## triclinic Rb2In2(Te4O10)(TeO3)2 [P-1]
AM05 results
calculated least direct gap: 3.08 eV

## cubic CaZrO3 [Pm-3m]
PBE+D3 results
volume: 13.9 Å³ per atom
experiment: volume 12.99 Å³/atom (diffraction)

## geikielite (MgTiO3)
revPBE+D3 results
lattice constant a: 5.060 Å
lattice constant c: 13.854 Å
experiment: a = 5.054, c = 13.898 Å (geikielite, ilmenite type, 299 K, X-ray diffraction)

## cementite (Fe3C) [Pnma]
revPBE+D3 results
lattice constant a: 4.983 Å
lattice constant b: 6.651 Å
lattice constant c: 4.421 Å
experiment: a = 5.084, b = 6.738, c = 4.514 Å (60 K, diffraction, on the paper's own axes)

## orthorhombic Ba2TiGe2O8 [Cmm2]
r²SCANh results
calculated band gap: 5.41 eV

## corundum-type V2O3
optB88-vdW results
elastic constant C33: 349 GPa
elastic constant C44: 133 GPa
elastic constant C66: 85.7 GPa
experiment: C33 332 GPa (trigonal, single crystal, 293 K, ultrasonic), C44 80 GPa (high-temperature metallic phase, 273 K)

## EuWO4 [I41/a]
HSEsol results
calculated least direct gap: 1.93 eV

## pyrochlore La2Hf2O7 [Fd-3m]
PBE0 results
lattice constant a: 10.765 Å
experiment: a = 10.77 Å (pyrochlore)